Calculated properties

Al4Mg in No. 12 | DFT-PBEsol | volume 17.3 Å³/atom
Hf2CH in R-3m | SevenNet-l3i5 (machine-learned potential) | volume 12.3 Å³/atom
NiPdSi2 in No. 31 | PET-OMAD-S (machine-learned potential) | volume 13.3 Å³/atom
thortveitite-type indium pyrosilicate | SevenNet-l3i5+D3(BJ) (machine-learned potential) | volume 12.2 Å³/atom [measured: volume 11.89 Å³/atom (300 K, diffraction)]
GaTl3Au2 in No. 42 | PET-OMAD-S (machine-learned potential) | volume 22.7 Å³/atom
PdNiGeSi in Pmm2 | PET-OMat-S (machine-learned potential) | volume 13.9 Å³/atom
AlGa2In3N6 in No. 8 | GFN1-xTB (tight binding) | volume 14.7 Å³/atom
Al6CuRu2 in No. 12 | DFT-r2SCAN | volume 13.8 Å³/atom
B20 RuGe | DFT-PBEsol | volume 14.1 Å³/atom
LiCsH2O2 in No. 6 | DFT-PBEsol | volume 15.1 Å³/atom
AlFeLuO4 in No. 8 | MACE-MPA-0 (machine-learned potential) | volume 12.2 Å³/atom
KO3Br in No. 160 | PET-OMat-S (machine-learned potential) | volume 18.9 Å³/atom [measured: volume 16.95 Å³/atom (diffraction)]
ZrSi2N4 in No. 11 | DFT-PBEsol | volume 12.5 Å³/atom
In2Ga6As6BiP in No. 44 | PET-MAD-S 1.6 (machine-learned potential) | volume 24.9 Å³/atom
NbWO4 in No. 65 | PET-MAD-S 1.6 (machine-learned potential) | volume 11.4 Å³/atom
ordered Sc0.5Al0.5N in No. 12 | vdW-DF2 | volume 10.7 Å³/atom
Hg2SSe in P3m1 | PET-OMAD-S (machine-learned potential) | volume 27.0 Å³/atom
As4S4TeSe in No. 44 | PET-OMat-S+D3(BJ) (machine-learned potential) (remark: doubtful: it relaxed to a cell whose proportions differ from the given one's by over 8%) | volume 24.8 Å³/atom
TiHfPb2O6 in No. 38 | DFT-PBE | volume 13.9 Å³/atom
Al3ZrHf4 in No. 187 | SevenNet-0 (machine-learned potential) | volume 20.2 Å³/atom
Cu4ScY3 in No. 229 | PET-MAD-S 1.6 (machine-learned potential) | volume 19.9 Å³/atom
Ga2NAs in No. 156 | DFT-PBE | volume 17.4 Å³/atom
SnHfS2Se2 in No. 10 | PBE+D3(BJ) | volume 23.6 Å³/atom
ordered Hf0.5Ti0.5O2 in No. 12 | DFT-PBE | volume 13.5 Å³/atom
Co2Fe3Ti in No. 65 | EAM (force field) | volume 12.2 Å³/atom
Li3Au2F5 in Immm | DFT-PBEsol | volume 10.3 Å³/atom
wurtzite zinc monoselenide | DFT-PBEsol | volume 22.4 Å³/atom [measured: volume 22.39 Å³/atom (diffraction)]
Zn2HfSr in No. 123 | DFT-PBE | volume 22.5 Å³/atom
Ti in Cmcm | PET-MAD-S 1.6 (machine-learned potential) | volume 17.4 Å³/atom [measured: Ti (P63/mmc): volume 17.66 Å³/atom (diffraction)]
Cu2La2SrBaB2O10 in No. 75 | DFT-r2SCAN | volume 12.8 Å³/atom
Cu3AgPt in No. 160 | EAM (force field) | volume 13.5 Å³/atom
Nb3Te4 in No. 176 | DFT-PBE | volume 26.5 Å³/atom [measured: volume 25.69 Å³/atom (diffraction)]